At the revTPSS level, rock-salt CrN (Fm-3m) (remark: without LO-TO splitting) shows a top optical phonon of 556 cm-1. In the lab, CrN (Fm-3m) shows a highest zone-centre phonon of 403 cm⁻¹ (film, 300 K, far-infrared ellipsometry).
At the PBE+U level, mullite-type BiMn2O5 shows an electronic permittivity of 8.85.
According to vdW-DF3-opt2, orthorhombic perovskite samarium scandate has a volume of 12.6 Å³/atom. Measurements on SmScO3 (Pnma) find a volume of 12.70 Å³/atom (diffraction).
At the RPBE level, tetragonal dicobalt boride (I4/mcm) shows a spin moment of Co of 1.17 μB. Experimentally, it has an ordered moment of 0.764 μB (for Co, saturation magnetization).
According to rev-vdW-DF2, monoclinic YCd4O(BO3)3 (Cm) has a lattice constant a of 7.948 Å, a lattice constant b of 15.782 Å, a lattice constant c of 3.497 Å and a cell angle β of 99.76 degrees.
At the r2SCAN0 level, orthorhombic titanium(III) oxychloride (Pmmn) shows a volume of 17.7 Å³/atom. Measurements on TiOCl (Pmmn) find a volume of 17.06 Å³/atom (diffraction).
According to r2SCAN+D3, Hf5Sn3 (P63/mcm) has a volume of 21.5 Å³/atom. In experiments on it, the volume is 21.79 Å³/atom (diffraction).
According to B3LYP, beta-selenium tetrachloride (remark: it relaxed far from the starting structure) has a volume of 92.8 Å³/atom. In the lab, it shows a volume of 27.18 Å³/atom (diffraction).